DFT results

Within revPBE, LaSnPb2 [P4/mmm] is found to have an electronic density of states near the Fermi level (within about 0.4 eV) of 0.623 states/eV per atom. Within PBE, a (110)-oriented surface of pyrite-type cobalt ditelluride (8.9 Å film) is found to have a theoretical VBM–CBM gap of 0.00 eV. Experiment gives bulk CoTe2 (Pnnm) a band gap of 0 eV (a metal, no gap). wurtzite InAs [P63mc] was studied in PBE, where its formation energy per atom equals -0.23 eV/atom. In experiments on InAs (F-43m), the formation enthalpy is -58.6 kJ/mol (298 K). Ga2AlAsN2 [Pm] was studied in PW91 (remark: doubtful: it includes the strain energy of another functional's geometry), where its formation energy referenced to the Pm phases of Ga2AlN3 and Ga2AlAs3 equals 297.3 meV/atom. ordered AlAs0.875P0.125 [P3m1] was studied in RPBE (remark: doubtful: it includes the strain energy of another functional's geometry), where its formation energy referenced to the P63mc phases of AlAs and AlP equals 2.882 meV/atom. Within r2SCAN, a (010)-oriented surface of WGeSi [Cmcm] (8.1 Å film) (remark: doubtful: it includes the strain energy of another functional's geometry) is found to have a surface energy per unit area of 1.99 J m⁻². The (10-10) surface of In3Al3P3Sb2As [P31m] (6.3 Å film) was studied in LDA, where its valence band maximum below the vacuum level equals 5.29 eV. A substitutional Bi impurity at the Sb site in half-Heusler copper manganese antimonide (1 in 8) was studied in PBEsol (remark: not the ground state), where its electronic density of states near the Fermi level (within about 0.4 eV) equals 0.531 states/eV per atom, its spin polarisation in the vicinity of the Fermi level equals -34.09 %, its total magnetic moment per cell equals 33.98 μB and its largest single-site spin moment (m_max) equals 3.808 μB. MgZn2S2Se [P3m1] was studied in PET-OMAD-S+D3(BJ) (machine-learned potential), where its stiffness matrix element C44 equals 17.25 GPa. Ge2SiCN4O2 [P1] was studied in r2SCAN (remark: doubtful: it includes the strain energy of another functional's geometry), where its formation energy per atom equals -0.73 eV/atom. GaAl5 [C2/m] was studied in PBE+rVV10L, where its electronic density of states near the Fermi level (within about 0.2 eV) equals 0.405 states/eV per atom. Within PBEsol, a substitutional Te impurity at the P site in Al3NPAs [P3m1] (1 in 4) is found to have a substitution energy E_sub of 1.42 eV. Within PBE, a substitutional Bi impurity at the Sn site in Ba2ZrSnO6 [P4/mmm] (1 in 4) is found to have a unit cell dimension a of 5.990 Å, a unit-cell edge length c of 4.255 Å, an average distance from the impurity site to the 6 nearest atoms of 2.208 Å and a relative variation of the volume per atom of 2.302 %. Within BLYP, the (100) surface of GaNbO4 [I-4m2] (3.8 Å film) is found to have a valence band maximum below the vacuum level of 7.62 eV. A (100)-oriented surface of orthorhombic TiNiSi (9.1 Å film) was studied in PBE, where its electronic density of states near the Fermi level (within about 0.2 eV) equals 0.649 states/eV per atom. A (11-20)-oriented surface of PbSnSe2 [R-3m] (17.3 Å film) was studied in r2SCAN, where its conduction band minimum below the vacuum level equals 3.73 eV. Within PBE, Mg5CdTe5Se [P31m] is found to have a volume of 33.4 Å³ per atom. Within PBEsol, a neutral Si vacancy in trichromium silicide [Pm-3n] (32-atom cell) is found to have an electronic density of states near the Fermi level (within about 0.4 eV) of 0.679 states/eV per atom. MgHgZnTe3 [P3m1] was studied in PBEsol, where its formation energy per atom equals -0.43 eV/atom. Within PBE, a (100)-oriented surface of PdAg2 [C2/m] (6.9 Å film) is found to have a theoretical VBM–CBM gap of 0.00 eV. Within BLYP, a (110)-oriented surface of HfTaC2 [P4/mmm] (6.8 Å film) (remark: doubtful: it includes the strain energy of another functional's geometry) is found to have a surface energy per unit area of 1.17 J m⁻². An isolated sheet of GeSSe [P3m1] (3 layers) was studied in r2SCAN+D3(BJ), where its cleavage energy Ecl equals 0.34 J m⁻². A substitutional Mg impurity at the Sc site in Sc2GaN3 [Cmc21] (1 in 12) was studied in PBE (remark: doubtful: it includes the strain energy of another functional's geometry), where its substitution energy E_sub equals 3.04 eV. Ga4AlP4As [R3m] was studied in SevenNet-l3i5 (machine-learned potential), where its lowest zone-center optical phonon frequency (negative if imaginary) equals 48.81 cm^-1.